Computed values

[HISS] tetragonal Sn2Au2Ce in I4/mmm (remark: doubtful): density of states N(E) averaged over approximately E_F ± 0.2 eV = 0.236 states/eV per atom, maximum local spin moment = 1.018 Bohr magnetons
[PBEsol] K3NiO2 in P42/mnm, -1% biaxial strain in the (110) plane: net magnetic moment μ = 0.17 μ_B/atom
[HSE12s] rhombohedral Ga4Pd2Sc in R-3m, +1% axial strain in the [11-20] direction: volume per atom = 16.8 Å³ per atom
[HSE06+BSE] rhombohedral magnesium germanium nitride in R-3m: 589 nm refractive index with excitonic contributions included = 2.497
[PET-OMat-S (machine-learned potential)] trigonal ZnCo3Mn2 in P-3m1: volume per atom = 11.3 Å³ per atom
[PET-OMat-S+D3(BJ) (machine-learned potential)] orthorhombic C6H11AuCl2S3 in P212121: volume per atom = 12.1 Å³ per atom [measured: volume = 12.47 Å³/atom (173 K, diffraction)]
[PBEsol] Y2Ga4AlBN8 in Amm2: harmonic mean of the directional hole effective masses = 1.066 m0, median optical transition energy = 6.077 eV
[HSE06+BSE] tetragonal CClN in I4mm, at 4.5 GPa: binding energy of the lowest zero-momentum exciton = 2.113 eV, lowest bright exciton energy = 5.126 eV, 589 nm refractive index with excitonic contributions included = 1.828
[N12] Hf2FeIr3 in Cmmm, +1.5% uniaxial strain along [001]: net magnetic moment μ = 0.29 μ_B/atom
[HSE06] Mg2Cd5STe6 in Cm: calculated minimum direct band gap = 1.773 eV
[HSE06] triclinic Sr4As2ClBr in P-1, at 3 GPa: calculated electronic band gap = 1.03 eV
[DD-RSH-CAM] CsKSF6 in P312, on the lattice of CsKSeF6: calculated electronic band gap = 8.42 eV